DFT results

| Crystal | Symmetry | System | Method | Remark | Result | observed |
|---|---|---|---|---|---|---|
| Sc2CF2 | R-3m | +0.75% biaxial strain in the (0001) plane | HSE06+D3 | - | unit-cell edge length a 3.287 Å; unit-cell parameter c 21.51 Å; calculated density 3.464 g/cm³; mean NN distance 2.219 Å; shortest C–neighbor distance in the first coordination shell 2.274 Å; maximum distance from C to its first-shell neighbors 2.274 Å | - |
| Ba2HgO2Br2 | C2/m | +2.4% uniaxial strain along [001] | r2SCAN meta-GGA | - | unit-cell edge length a 12.15 Å; cell parameter along the b axis 4.270 Å; unit-cell parameter c 8.592 Å; calculated density 5.878 g/cm³; mean NN distance 2.586 Å; shortest Ba–neighbor distance in the first coordination shell 2.586 Å | - |
| ordered Cs₁.₅K₀.₅LiP | Pm, monoclinic | - | r2SCAN meta-GGA | - | unit-cell edge length a 6.396 Å; cell parameter along the b axis 6.228 Å; unit-cell parameter c 7.109 Å; calculated density 3.159 g/cm³; mean NN distance 3.000 Å; conventional-cell β 107.5 deg | - |
| V2TiSiC4 | P3m1 | +1.5% uniaxial strain along [0001] | r2SCAN meta-GGA | - | unit-cell edge length a 3.165 Å; unit-cell parameter c 10.69 Å; calculated density 4.045 g/cm³; mean NN distance 1.917 Å; shortest V–neighbor distance in the first coordination shell 1.861 Å; maximum distance from V to its first-shell neighbors 2.054 Å | - |
| Ba2Cu2HfS5 | C2/m | - | r2SCAN meta-GGA | - | unit-cell edge length a 13.67 Å; cell parameter along the b axis 3.940 Å; unit-cell parameter c 9.187 Å; calculated density 5.534 g/cm³; mean NN distance 2.483 Å; conventional-cell β 116.1 deg | - |
| Zr₂N₂Se | P6₃/mmc, hexagonal | +1% isotropic strain within the (0001) plane | HSE06 hybrid DFT | - | unit-cell edge length a 3.674 Å; unit-cell parameter c 13.11 Å; calculated density 6.272 g/cm³; mean NN distance 2.298 Å; shortest Zr–neighbor distance in the first coordination shell 2.144 Å; maximum distance from Zr to its first-shell neighbors 2.161 Å | unstrained Zr2N2Se (P63/mmc): a = 3.64, c = 13.164 Å |
| Cr3MnSn2 | P4mm | - | GGA-PBEsol | - | unit-cell edge length a 3.036 Å; unit-cell parameter c 8.978 Å; calculated density 8.999 g/cm³; mean NN distance 2.537 Å; mean Mn–neighbor distance (4 nearest neighbors) 2.475 Å | - |
| TmBi2O4Br | P4/mmm | +1.5% biaxial strain in the (001) plane | GGA-PBEsol | - | unit-cell edge length a 3.903 Å; unit-cell parameter c 8.992 Å; calculated density 8.860 g/cm³; mean NN distance 2.407 Å; shortest O–neighbor distance in the first coordination shell 2.241 Å; maximum distance from O to its first-shell neighbors 2.372 Å | unstrained TmBi2O4Br (P4/mmm): a = 3.853, c = 9.137 Å (powder X-ray diffraction) |
| Cs₂AgAuTe₂ | P6̄m2, hexagonal | [0001] axis strained uniaxially by -0.5% | r2SCAN meta-GGA | - | unit-cell edge length a 4.800 Å; unit-cell parameter c 11.19 Å; calculated density 6.144 g/cm³; mean NN distance 3.159 Å; shortest Te–neighbor distance in the first coordination shell 2.771 Å; maximum distance from Te to its first-shell neighbors 2.771 Å | - |
| Nb₃VC₂N₂ | Pmm2, orthorhombic | - | r2SCAN meta-GGA | - | unit-cell edge length a 3.095 Å; cell parameter along the b axis 4.358 Å; unit-cell parameter c 6.271 Å; calculated density 7.494 g/cm³; mean NN distance 2.129 Å | - |
| AuAlS2 | R-3m | - | r2SCAN meta-GGA | - | unit-cell edge length a 3.541 Å; unit-cell parameter c 21.43 Å; calculated density 6.168 g/cm³; mean NN distance 2.327 Å | - |
| ordered Sn₁.₅Si₁.₅Pb | P3m1, trigonal | - | r2SCAN meta-GGA | - | unit-cell edge length a 4.407 Å; unit-cell parameter c 14.52 Å; calculated density 5.812 g/cm³; mean NN distance 2.641 Å; shortest Sn–neighbor distance in the first coordination shell 2.602 Å; maximum distance from Sn to its first-shell neighbors 2.932 Å | - |
| Cd2MnS3 | P63mc | +2% biaxial strain in the (11-20) plane | HSE06 hybrid DFT | not the ground state | unit-cell edge length a 4.165 Å; unit-cell parameter c 20.41 Å; calculated density 4.157 g/cm³; mean NN distance 2.513 Å; shortest Cd–neighbor distance in the first coordination shell 2.549 Å; maximum distance from Cd to its first-shell neighbors 2.574 Å | - |
| Ac₂Se₂Te | P3̄m1, trigonal | - | HSE06 hybrid DFT | - | unit-cell edge length a 5.051 Å; unit-cell parameter c 8.097 Å; calculated density 6.866 g/cm³; mean NN distance 3.144 Å; mean Se–neighbor distance (4 nearest neighbors) 3.057 Å | - |
| SrBiBS₄ | C2/m, monoclinic | +2.4% isotropic strain within the (100) plane | r2SCAN meta-GGA | - | unit-cell edge length a 14.27 Å; cell parameter along the b axis 6.349 Å; unit-cell parameter c 7.774 Å; calculated density 4.213 g/cm³; mean NN distance 2.189 Å; shortest B–neighbor distance in the first coordination shell 1.796 Å | - |
| RuNi₂Cu | P6̄m2, hexagonal | - | r2SCAN meta-GGA | - | unit-cell edge length a 2.575 Å; unit-cell parameter c 8.109 Å; calculated density 10.06 g/cm³; mean NN distance 2.510 Å; shortest Ru–neighbor distance in the first coordination shell 2.521 Å; maximum distance from Ru to its first-shell neighbors 2.575 Å | - |
| ordered Hf₀.₅Zr₀.₅STe | Cm, monoclinic | +1% isotropic strain within the (100) plane | r²SCAN+D3(BJ) | - | unit-cell edge length a 14.01 Å; cell parameter along the b axis 3.864 Å; unit-cell parameter c 6.639 Å; calculated density 5.923 g/cm³; mean NN distance 2.659 Å; shortest S–neighbor distance in the first coordination shell 2.518 Å | - |
| SnO2 | Ibam | at 6 GPa | HSE06+D3 | - | unit-cell edge length a 5.078 Å; cell parameter along the b axis 5.476 Å; unit-cell parameter c 5.637 Å; calculated density 6.386 g/cm³; mean NN distance 1.977 Å; mean distance between the tin site and the 4 closest atoms 1.977 Å | SnO2 (P42/mnm) at ambient pressure: density = 6.95 g/cm³ (298 K) |
| WAs₂ | C2/m, monoclinic | -0.5% isotropic strain within the (001) plane | r2SCAN meta-GGA | - | unit-cell edge length a 9.027 Å; cell parameter along the b axis 3.332 Å; unit-cell parameter c 7.728 Å; calculated density 10.93 g/cm³; mean NN distance 2.535 Å; shortest As–neighbor distance in the first coordination shell 2.419 Å | WAs2 (C2/m): a = 9.085, b = 3.318, c = 7.69 Å (powder, X-ray diffraction, on the paper's own axes) |
| Hf₄SnPbAs₆ | I4̄2m, tetragonal | - | GGA-PBEsol | - | unit-cell edge length a 5.408 Å; unit-cell parameter c 16.37 Å; calculated density 10.33 g/cm³; mean NN distance 2.751 Å; shortest Sn–neighbor distance in the first coordination shell 2.704 Å; maximum distance from Sn to its first-shell neighbors 2.987 Å | - |
| NiAu₄Ag | P4/mmm, tetragonal | - | r2SCAN meta-GGA | - | unit-cell edge length a 2.904 Å; unit-cell parameter c 11.58 Å; calculated density 16.23 g/cm³; mean NN distance 2.768 Å | - |
| ordered AlSb₀.₆As₀.₄ | Cm, monoclinic | +1.5% isotropic strain within the (001) plane | HSE06 hybrid DFT | - | unit-cell edge length a 14.20 Å; cell parameter along the b axis 4.288 Å; unit-cell parameter c 10.34 Å; calculated density 3.981 g/cm³; mean NN distance 2.561 Å; shortest Al–neighbor distance in the first coordination shell 2.478 Å | - |
| Ba2SnPbO6 | C2/m | -2% uniaxial strain along [100] | HSE06 hybrid DFT | - | unit-cell edge length a 10.06 Å; cell parameter along the b axis 5.952 Å; unit-cell parameter c 5.941 Å; calculated density 7.914 g/cm³; mean NN distance 2.195 Å; shortest Ba–neighbor distance in the first coordination shell 2.717 Å | - |
| Ta₄GaGe | I422, tetragonal | - | r2SCAN meta-GGA | - | unit-cell edge length a 6.250 Å; unit-cell parameter c 5.141 Å; calculated density 14.33 g/cm³; mean NN distance 2.644 Å; mean Ga–neighbor distance (10 nearest neighbors) 2.659 Å | - |
| InBi | P4/nmm, tetragonal | - | GGA-PBEsol | - | unit-cell edge length a 4.897 Å; unit-cell parameter c 4.871 Å; calculated density 9.207 g/cm³; mean NN distance 3.131 Å | a = 5.015, c = 4.781 Å |
| ordered Rb₀.₅K₀.₅LiSe | P4mm, tetragonal | +3% isotropic strain within the (110) plane | r2SCAN meta-GGA | - | unit-cell edge length a 4.597 Å; unit-cell parameter c 7.626 Å; calculated density 3.057 g/cm³; mean NN distance 2.915 Å; shortest Rb–neighbor distance in the first coordination shell 3.421 Å; maximum distance from Rb to its first-shell neighbors 3.582 Å | - |
| GeS2 | I-42d | at 4 GPa | r2SCAN meta-GGA | - | unit-cell edge length a 5.178 Å; unit-cell parameter c 9.412 Å; calculated density 3.600 g/cm³; mean NN distance 2.209 Å; shortest Ge–neighbor distance in the first coordination shell 2.209 Å; maximum distance from Ge to its first-shell neighbors 2.209 Å | GeS2 (II, I-42d) at ambient pressure: a = 5.48, c = 9.14 Å; GeS2 (phase not stated) at ambient pressure: density = 2.94 g/cm³ (287 K) |
| cadmoselite (CdSe) | - | - | r2SCAN meta-GGA | - | unit-cell edge length a 4.340 Å; unit-cell parameter c 7.078 Å; calculated density 5.505 g/cm³; mean NN distance 2.655 Å; mean Cd–neighbor distance (4 nearest neighbors) 2.657 Å | a = 6.05 Å, density = 5.673 g/cm³ (cadmoselite, hexagonal, 298 K, X-ray cell volume) |
| Pb₃Zn₂SeSTe₃ | Cm, monoclinic | - | HSE06 hybrid DFT | - | unit-cell edge length a 17.19 Å; cell parameter along the b axis 4.191 Å; unit-cell parameter c 11.31 Å; calculated density 6.352 g/cm³; mean NN distance 2.673 Å; conventional-cell β 126.9 deg | - |
| Y2CBr2 | R-3m | - | r²SCAN+D3(BJ) | - | unit-cell edge length a 3.749 Å; unit-cell parameter c 29.14 Å; calculated density 4.910 g/cm³; mean NN distance 2.681 Å | a = 3.755, c = 29.125 Å (3-layer polytype) |
| ordered HgSe₀.₇₅S₀.₂₅ | Amm2, orthorhombic | - | r2SCAN meta-GGA | - | unit-cell edge length a 4.339 Å; cell parameter along the b axis 10.63 Å; unit-cell parameter c 10.45 Å; calculated density 7.378 g/cm³; mean NN distance 2.605 Å; shortest S–neighbor distance in the first coordination shell 2.542 Å | - |
| AlBN₂ | P3m1, trigonal | 4 GPa | r2SCAN meta-GGA | - | unit-cell edge length a 2.842 Å; unit-cell parameter c 4.630 Å; calculated density 3.375 g/cm³; mean NN distance 1.635 Å; shortest B–neighbor distance in the first coordination shell 1.513 Å; maximum distance from B to its first-shell neighbors 1.513 Å | - |